Computed values

[DFT-PBEsol] rhombohedral NaAgCl2 [R3m, no. 160] (remark: without LO-TO splitting): highest Γ-point phonon frequency = 221 cm⁻¹
[PET-OMAD-S (machine-learned potential)] HgZnTe2 [R3m], +3% biaxial strain in the (0001) plane, other dimensions held (remark: without LO-TO splitting): highest Γ-point phonon frequency = 164 cm⁻¹
[MACE-MPA-0 (machine-learned potential)] B1 strontium telluride (remark: without LO-TO splitting): highest Γ-point phonon frequency = 110 cm⁻¹
[SevenNet-l3i5 (machine-learned potential)] KCeIrO4 [I4mm] (remark: without LO-TO splitting): highest Γ-point phonon frequency = 590 cm⁻¹
[DFT-PBEsol] marcasite-type nickel diantimonide, +1.6% biaxial strain in the (010) plane, other dimensions held (remark: without LO-TO splitting): highest Γ-point phonon frequency = 233 cm⁻¹
[MACE-MPA-0 (machine-learned potential)] cubic La2FeAlO6 [Fm-3m, no. 225] (remark: without LO-TO splitting): highest Γ-point phonon frequency = 541 cm⁻¹
[DFT-PBE] monoclinic Bi3V3N8 [Pm, no. 6] (remark: without LO-TO splitting): highest Γ-point phonon frequency = 912 cm⁻¹
[r2SCAN+rVV10] hexagonal graphite (carbon), -0.5% biaxial strain in the (0001) plane (remark: without LO-TO splitting): highest Γ-point phonon frequency = 1633 cm⁻¹; vs experiment: unstrained C (hexagonal graphite, P63/mmc): highest zone-centre phonon 1588 cm⁻¹ (298 K, E1u mode, infrared-active, infrared reflectance)
[DFT-PBEsol] B2 MgTl, +1.5% biaxial strain in the (001) plane, other dimensions held (remark: without LO-TO splitting): highest Γ-point phonon frequency = 143 cm⁻¹
[DFT (LDA)] rhombohedral CdZnSe2 [R3m, no. 160], +2% biaxial strain in the (0001) plane, other dimensions held (remark: without LO-TO splitting): highest Γ-point phonon frequency = 209 cm⁻¹
[DFT-r2SCAN] orthorhombic Na2NiO2 [Immm, no. 71] (remark: without LO-TO splitting): highest Γ-point phonon frequency = 615 cm⁻¹
[SevenNet-l3i5 (machine-learned potential)] AgPO3 [R3m] (remark: without LO-TO splitting): highest Γ-point phonon frequency = 1195 cm⁻¹
[DFT-PBE] tetragonal AgAl3 [P4/mmm, no. 123] (remark: without LO-TO splitting): highest Γ-point phonon frequency = 287 cm⁻¹
[DFT-PBE] tetragonal hafnium oxide (HfO2) [P4_2/nmc, no. 137], at 5 GPa (remark: without LO-TO splitting): highest Γ-point phonon frequency = 674 cm⁻¹; vs experiment: HfO2 (P21/c) at ambient pressure: highest zone-centre phonon 773 cm⁻¹ (Raman scattering)
[PET-OMat-S (machine-learned potential)] hexagonal Au2AgSn [P-6m2, no. 187] (remark: without LO-TO splitting): highest Γ-point phonon frequency = 155 cm⁻¹
[MACE-MPA-0 (machine-learned potential)] monoclinic Co3Ni2Si10 [C2/m, no. 12] (remark: without LO-TO splitting): highest Γ-point phonon frequency = 360 cm⁻¹
[SevenNet-0 (machine-learned potential)] PbSrHf2O6 [P4mm] (remark: without LO-TO splitting): highest Γ-point phonon frequency = 748 cm⁻¹
[SevenNet-l3i5+D3(BJ) (machine-learned potential)] tetragonal LaScNb2O8 [I-4, no. 82] (remark: without LO-TO splitting): highest Γ-point phonon frequency = 767 cm⁻¹
[SevenNet-0 (machine-learned potential)] wurtzite ZnO [P63mc] (remark: without LO-TO splitting): highest Γ-point phonon frequency = 515 cm⁻¹; vs experiment: highest zone-centre phonon 552 cm⁻¹ (the silent B1 mode, at 10 K, by inelastic neutron scattering, on a single crystal)
[DFT-PBE] hexagonal In2GaAlO6 [P-6m2, no. 187] (remark: without LO-TO splitting): highest Γ-point phonon frequency = 695 cm⁻¹
[r2SCAN+rVV10] trigonal titanium disulfide (TiS2) [P-3m1, no. 164], +3% biaxial strain in the (0001) plane (remark: without LO-TO splitting): highest Γ-point phonon frequency = 352 cm⁻¹
[DFT-PBEsol] Suzuki-type Na6CdCl8 (remark: without LO-TO splitting): highest Γ-point phonon frequency = 217 cm⁻¹
[AM05] tetragonal TaCo2Al [P4/mmm, no. 123] (remark: without LO-TO splitting): highest Γ-point phonon frequency = 357 cm⁻¹
[DFT-PBEsol] hexagonal KCaCO3F [P-6m2, no. 187], -3.6% biaxial strain in the (0001) plane (remark: without LO-TO splitting): highest Γ-point phonon frequency = 1497 cm⁻¹
[PET-MAD-S 1.6 (machine-learned potential)] GaSr2VO6 [P4/mmm] (remark: without LO-TO splitting): highest Γ-point phonon frequency = 730 cm⁻¹
[CHGNet 0.3.0 (machine-learned potential)] trigonal InGaAsSb [P3m1, no. 156], +3% shear strain between [0001] and [1-100] (remark: without LO-TO splitting): highest Γ-point phonon frequency = 152 cm⁻¹
[PET-OMat-S (machine-learned potential)] tetragonal IrCuAl2 [P4/mmm, no. 123] (remark: without LO-TO splitting): highest Γ-point phonon frequency = 370 cm⁻¹
[DFT-PBE] hexagonal TiSiC2 [P6_3mc, no. 186], +0.8% biaxial strain in the (11-20) plane (remark: without LO-TO splitting): highest Γ-point phonon frequency = 767 cm⁻¹
[PET-OMAD-S (machine-learned potential)] orthorhombic LiPbAlBi2 [Pmmm, no. 47] (remark: doubtful: it relaxed to a cell whose proportions differ from the given one's by over 8%; without LO-TO splitting): highest Γ-point phonon frequency = 312 cm⁻¹
[SevenNet-l3i5 (machine-learned potential)] tetragonal CsPbClBr2 [P4/mmm, no. 123] (remark: without LO-TO splitting): highest Γ-point phonon frequency = 99 cm⁻¹
[r2SCAN+rVV10] orthorhombic germanium monosulfide, +3.6% biaxial strain in the (100) plane (remark: without LO-TO splitting): highest Γ-point phonon frequency = 343 cm⁻¹
[PW91] hexagonal MoAg [P-6m2, no. 187] (remark: without LO-TO splitting): highest Γ-point phonon frequency = 187 cm⁻¹